Calculated properties

When copper indium aluminum sulfide (CuInAl4S8) (space group R3m) is calculated with r2SCAN, the n_o is 2.514 and the n (E ∥ c) is 2.535. We ran r²SCAN and r²SCAN+rVV10 on SnGeS2 (space group Pmn2_1) and found that its n_a is 3.560, its refractive index for polarisation parallel to the b-axis is 3.480 and its n (E ∥ c) is 3.331. When strontium calcium tungsten nitride (SrCa2WN4) (space group Pmn2_1) is calculated with r2SCAN, the n_a is 2.161, the refractive index for polarisation parallel to the b-axis is 2.138 and the n (E ∥ c) is 2.166. When gallium niobium fluoride (GaNbF6) (space group P312) is calculated with r2SCAN, the n_o is 1.570 and the n (E ∥ c) is 1.638. When lead titanium oxide (PbTiO4) (space group I4_1md) is calculated with r2SCAN, the n_o is 2.489 and the n (E ∥ c) is 2.737. When SrTaAsO6 (space group P312) is calculated with r2SCAN, the n_o is 1.988 and the n (E ∥ c) is 1.714. We ran r2SCAN on Bi2Te2S (space group R3m) and found that its n_o is 4.758 and its n (E ∥ c) is 3.703. We ran r2SCAN on Sr2ZnAsP (space group Cmc2_1) and found that its n_a is 2.963, its refractive index for polarisation parallel to the b-axis is 2.897 and its n (E ∥ c) is 2.985. We ran r2SCAN on defect chalcopyrite HgAl2Se4 and found that its n_o is 2.551 and its n (E ∥ c) is 2.459. When scandium aluminum nitride (ScAl7N8) (space group Cm) is calculated with r2SCAN, the RI for light linearly polarised in the direction θ = 0° (from z), φ = 0° (from x) is 2.111, the refractive index for polarisation parallel to the b-axis is 2.112 and the n_a is 2.152. When NaDy(SO4)2·H2O (space group P3_121) is calculated with r2SCAN, the n_o is 1.581 and the n (E ∥ c) is 1.636. When Nb3Sb(PO4)6 (space group R3) is calculated with r2SCAN, the n_o is 1.893 and the n (E ∥ c) is 1.851. When BaCaMgAsP (space group Cmc2_1) is calculated with r²SCAN and r²SCAN+rVV10, the n_a is 2.783, the refractive index for polarisation parallel to the b-axis is 2.801 and the n (E ∥ c) is 2.783. We ran r²SCAN and r²SCAN+rVV10 on defect chalcopyrite HgGa2Te4 and found that its n_o is 3.180 and its n (E ∥ c) is 3.144. When Li2PO2N (space group Cmc21) is calculated with r2SCAN, the n_a is 1.635, the refractive index for polarisation parallel to the b-axis is 1.678 and the n (E ∥ c) is 1.754. We ran r2SCAN on AgNO2 (space group Imm2) and found that its n_a is 1.762, its refractive index for polarisation parallel to the b-axis is 2.274 and its n (E ∥ c) is 2.046. We ran r2SCAN on SrB4S7 (space group Pmn2_1) and found that its n_a is 2.432, its refractive index for polarisation parallel to the b-axis is 2.417 and its n (E ∥ c) is 2.453. When BaB2S4 (space group Cc) is calculated with r2SCAN, the RI for light linearly polarised in the direction θ = 55° (from z), φ = 0° (from x) is 2.043, the refractive index for polarisation parallel to the b-axis is 2.143 and the RI for light linearly polarised in the direction θ = 35° (from z), φ = 180° (from x) is 2.199. When potassium mercury tin selenide (K2HgSnSe4) (space group I-42m) is calculated with r²SCAN and r²SCAN+rVV10, the n_o is 2.268 and the n (E ∥ c) is 2.748. When copper gold aluminum telluride (CuAuAl2Te4) (space group I-4) is calculated with r²SCAN and r²SCAN+rVV10, the n_o is 3.069 and the n (E ∥ c) is 3.039. When barium magnesium gallium nitride (BaMg2Ga2N4) (space group Cm) is calculated with r2SCAN, the RI for light linearly polarised in the direction θ = 2° (from z), φ = 180° (from x) is 2.383, the refractive index for polarisation parallel to the b-axis is 2.406 and the RI for light linearly polarised in the direction θ = 88° (from z), φ = 0° (from x) is 2.432. When copper zirconium selenide (Cu4ZrSe4) (space group I-42m) is calculated with r2SCAN, the n_o is 2.933 and the n (E ∥ c) is 2.947. We ran r2SCAN on calcium yttrium aluminum oxide (CaYAl3O7) (space group Cmm2) and found that its n_a is 1.771, its refractive index for polarisation parallel to the b-axis is 1.742 and its n (E ∥ c) is 1.746. We ran r2SCAN on ZnIn4P4S (space group R3m) and found that its n_o is 2.961 and its n (E ∥ c) is 2.924. We ran r2SCAN on SrGe3S4 (space group Pm) and found that its RI for light linearly polarised in the direction θ = 12° (from z), φ = 180° (from x) is 2.895, its RI for light linearly polarised in the direction θ = 78° (from z), φ = 0° (from x) is 3.093 and its refractive index for polarisation parallel to the b-axis is 3.346. We ran r2SCAN on barium scandium gallium sulfide (Ba2ScGaS5) (space group Cmc2_1) and found that its n_a is 2.394, its refractive index for polarisation parallel to the b-axis is 2.281 and its n (E ∥ c) is 2.270. When Ga2SbP (space group I-42d) is calculated with r2SCAN, the n_o is 3.499 and the n (E ∥ c) is 3.494. When Se (space group C222_1) is calculated with r²SCAN and r²SCAN+rVV10, the n_a is 2.758, the refractive index for polarisation parallel to the b-axis is 2.535 and the n (E ∥ c) is 3.108. Measurements on Se (P3121) find a refractive index of 3.41 (single crystal, at 10600 nm, along c, 298 K). Measurements on Se (trigonal, P3121) find a refractive index of 2.737 (single crystal, at 1150 nm, in the basal plane, 296 K). We ran r2SCAN on BaAlBO4 (space group Cm) and found that its RI for light linearly polarised in the direction θ = 43° (from z), φ = 180° (from x) is 1.673, its RI for light linearly polarised in the direction θ = 47° (from z), φ = 0° (from x) is 1.697 and its refractive index for polarisation parallel to the b-axis is 1.699. We ran r2SCAN on alpha-cristobalite SiO2 (space group P41212) and found that its n_o is 1.484 and its n (E ∥ c) is 1.481. When it is measured, the refractive index is 1.486 (powder, at 589 nm, in the basal plane, grain immersion in white light) and the refractive index is 1.484 (low-temperature cristobalite (tetragonal), at 589 nm, along c). When C12H22CaO14 (space group C2) is calculated with r²SCAN and r²SCAN+rVV10, the RI for light linearly polarised in the direction θ = 55° (from z), φ = 0° (from x) is 1.540, the refractive index for polarisation parallel to the b-axis is 1.597 and the RI for light linearly polarised in the direction θ = 35° (from z), φ = 180° (from x) is 1.618. We ran r2SCAN on AgGaO2 (space group Pna21) and found that its n_a is 2.161, its refractive index for polarisation parallel to the b-axis is 2.194 and its n (E ∥ c) is 2.199.